Calculations on CdTe2 in Pa-3, #205 with rSCAN yield an electron effective mass of 0.29 m_e.
Calculations on Hf2TiC3 in P-3m1 (+0.75% biaxial strain in the (0001) plane) with GGA-PBE yield a calculated band gap of 0.00 eV.
Calculations on diiron carbide (Fe2C) in Pnnm, #58 with GGA-PBEsol yield a lattice constant a of 4.255 Å, a lattice constant b of 4.642 Å, a lattice constant c of 2.804 Å, a density of 7.418 g/cm³, a mean distance to the nearest neighbour of 1.905 Å and a shortest distance from C to its first shell of neighbours of 1.905 Å. In experiments on Fe2C (Pnnm), a = 4.318 Å (nanostructure, quoted experiment, on the paper's own axes). In experiments on Fe2C (phase not stated), the density is 7.185 g/cm³ (X-ray).
Calculations on ordered Hf0.5Ti0.5Ge0.5Si1.5 in C2, #5 (uniaxial strain ε = +0.5% along [100]) with PET-OMAD-S (machine-learned potential) yield an energy relative to the unstrained cell of 0.293 meV/atom and a uniaxial stress, positive in tension of 1.227 GPa.
Calculations on ordered W0.5Mo0.5Se1.5Te0.5 in P3m1, #156 (under 1.5 GPa) with PBE+D3(BJ) yield a volume of 20.3 Å³/atom.
With AM05+SOC, we obtain for B2 ScRu in Pm-3m, #221 a density of states within about 0.2 eV of the Fermi level of 0.923 states/eV per atom and a mean Fermi velocity of 5.110 10⁵ m/s.
With GGA-PBEsol, we obtain for a two-dimensional structure of ordered PtS0.5Te0.5 (-0.5% uniaxial strain along the shortest lattice vector) a mean distance to the nearest neighbour of 2.449 Å, a height between the outermost atoms of 3.881 Å, a shortest distance from Te to its first shell of neighbours of 2.576 Å, a longest distance from Te to its first shell of neighbours of 2.577 Å and a transverse strain in the plane of 0.296 %.
With MACE-MPA-0 (machine-learned potential), we obtain for BaAl2HfO6 in R32 a volume of 11.2 Å³/atom.
With GGA-PBE, we obtain for ordered SnSe1.25S0.75 in Cm, #8 (uniaxial strain ε = -1% along [100]) a calculated smallest direct gap of 0.430 eV.
Calculations on MnCoSn in P63/mmc, #194 with GGA-PBEsol yield a magnetic moment of 1.13 μB/atom. As measured, it has a saturation moment per atom of 0.7 μB (Ni2In type).
Calculations on ordered Ga0.5Al0.5As0.5Sb0.5 in R3m, #160 (same cell size and shape as GaAlPSb) with GGA-PBEsol yield a mean distance to the nearest neighbour of 2.480 Å and a mean distance from the As site to its 4 nearest neighbours of 2.462 Å.
Calculations on cubic SrHfO3 in Pm-3m (at 9 GPa) with PBE0@PBE yield a calculated band gap of 6.31 eV. Experimentally, SrHfO3 (cubic perovskite, Pm-3m) at ambient pressure has a band gap of 6.1 eV.
Calculations on a two-dimensional structure of TiReS4 (both in-plane lattice constants changed by +0.75%) with GGA-PBEsol yield a calculated band gap of 0.00 eV.
Calculations on YLuTa2O8 in P2, #3 with r²SCAN yield an electron effective mass of 1.87 m_e.
Calculations on CsCoAs3O9 in P1 with PBE+U yield a lattice constant a of 7.145 Å, a lattice constant b of 7.152 Å and a lattice constant c of 10.43 Å.
With HSE06@PBE, we obtain for ordered K0.5Li0.5TaO3 in R3m, #160 a calculated band gap of 4.44 eV.
With GGA-PBE, we obtain for TaVO5 in Cm a formation energy of -2.57 eV/atom.
Calculations on schafarzikite-type NiSb2O4 with r²SCAN yield a largest spin moment on one atom of 1.680 μB.
Calculations on PbSnCl6 in R3, #146 with PBE+D3 yield a volume of 30.1 Å³/atom.
Calculations on La4CoO7 in C2/m, #12 with PBE+U yield a magnetic moment of 0.00 μB/atom.
With r²SCAN, we obtain for ordered Ga0.75Al0.25As0.5P0.5 in Cm, #8 (remark: without LO-TO splitting) a highest zone-center phonon of 432 cm-1.
With GGA-PBE, we obtain for beta-brass (CuZn) (under 5 GPa) a density of states within about 0.2 eV of the Fermi level of 0.246 states/eV per atom, a mean Fermi velocity of 13.49 10⁵ m/s, a Drude plasma energy (mean over directions) of 9.695 eV and a resistivity times mean free path, ρλ (mean over directions) of 7.112 10⁻¹⁶ Ω m².
With EAM (force field), we obtain for Ti4CoAl7 in Imm2, #44 (-3% (001) biaxial strain) a volume of 16.3 Å³/atom.
With DFT-LDA, we obtain for ordered CsPbBr2.5I0.5 in Cmmm, #65 (biaxially strained by +1.6% in the (010) plane, cell otherwise fixed) an energy relative to the unstrained cell of 3.813 meV/atom and a mean in-plane stress, positive in tension of 0.918 GPa.
Calculations on WMo2 in P-3m1 with EAM (force field) yield a lowest optical phonon at the zone centre (negative if imaginary) of 158.5 cm⁻¹.
With GGA-PBEsol, we obtain for MnRuPtNi9 in P4mm, #99 a volume of 11.2 Å³/atom.
Calculations on cubic perovskite strontium tin oxide (under 16 GPa) with WC yield an electron effective mass of 0.22 m_e.
With SevenNet-l3i5 (machine-learned potential), we obtain for β-YDS (under +1.12% shear between [010] and [100]) an energy relative to the unstrained cell of 0.257 meV/atom and a shear stress of 0.549 GPa.
Calculations on KLaNBr in R3m, #160 with r2SCAN+D4 yield an electron effective mass of 0.47 m_e.
With r²SCAN, we obtain for 2H-SiC in P63mc (-1% uniaxial strain along [11-20]) a calculated band gap of 2.58 eV. When unstrained SiC (2H, P63mc) is measured, the band gap is 3.3 eV.
With r²SCAN, we obtain for L10 TiGa in P4/mmm (+2.4% biaxial strain in the (001) plane) a volume of 15.8 Å³/atom.
With GGA-PBE, we obtain for osbornite (titanium mononitride) a density of states within about 0.2 eV of the Fermi level of 0.406 states/eV per atom and a mean Fermi velocity of 7.275 10⁵ m/s.